DFT results

Measurements on SiO2 (amorphous) find an ionisation energy of 9.4 eV. With HSE06@PBE, we obtain for a (0001)-oriented α-quartz silicon dioxide surface (9.1 Å thin film) an ionization potential (IP) of 9.7 eV. Calculations on the (110) surface of ScInN2 [P4/mmm] (9.0 Å film) with hybrid DFT (HSE06) yield an ionization potential (IP) of 4.2 eV. Calculations on a (1 1 0)-oriented SiCO4 surface [C2221, No. 20] (13.3 Å thin film) with DFT (PBEsol) yield an ionization potential (IP) of 8.6 eV. Calculations on a sheet of Sb2Te3 [R-3m] (3 layers) with hybrid DFT (HSE06) yield an ionization potential (IP) of 4.7 eV. Calculations on a (0 0 1) slab of guanajuatite (bismuth(III) selenide) (17.1 Å thin film) with HSE06@PBE yield an ionization potential (IP) of 5.7 eV. As measured, CuInSe2 (I-42d) has an ionisation energy of 5.65 eV (single crystal, (011) face, photoelectron spectroscopy). With DFT (PBEsol), we obtain for a (1 1 0)-oriented chalcopyrite copper indium diselenide surface (4.1 Å thin film) an ionization potential (IP) of 5.3 eV. Calculations on a (0001)-oriented gadolinia surface [R-3c, No. 167] (10.1 Å thin film) with DFT (PBEsol) yield an ionization potential (IP) of 2.8 eV. With DFT (PBE), we obtain for a (10-10) slab of potassium hexafluoroplatinate(IV) [P-3m1, No. 164] (20.4 Å thin film) an ionization potential (IP) of 5.8 eV. Calculations on a neutral missing selenium atom in a sheet of Sn2S3Se (36 atoms per supercell) with r²SCAN+D3(BJ)-ATM yield an ionization potential (IP) of 6.0 eV. Calculations on a sheet of InTe [P63/mmc] (2 layers) with DFT-LDA yield an ionization potential (IP) of 5.2 eV. Calculations on a (1 1 1)-oriented germanium surface (hydrogen-terminated film, 10.0 Å thick) with DFT (PBEsol) yield an ionization potential (IP) of 4.5 eV. With DFT (PBE), we obtain for a (0 0 1)-oriented anatase hafnia surface (13.2 Å thin film) an ionization potential (IP) of 5.9 eV. Calculations on a (11-20)-oriented CaCuP surface [P63/mmc, No. 194] (8.0 Å thin film) with DFT (PBE) yield an ionization potential (IP) of 3.7 eV. Calculations on a (11-20)-oriented hafnium monocarbide surface [P63mc, No. 186] (9.4 Å thin film) with DFT (PBE) yield an ionization potential (IP) of 2.8 eV. Experiment gives the (110) surface of CdTe (F-43m) an ionisation energy of 5.78 eV ((110) face). Calculations on a (1 1 0)-oriented cadmium telluride surface (9.2 Å thin film) with DFT (PBE) yield an ionization potential (IP) of 5.2 eV. As measured, the (110) surface of GaP (F-43m) has an ionisation energy of 6.01 eV ((110) face). With WC, we obtain for the (110) surface of zinc-blende GaP [F-43m] (9.7 Å film) an ionization potential (IP) of 5.3 eV.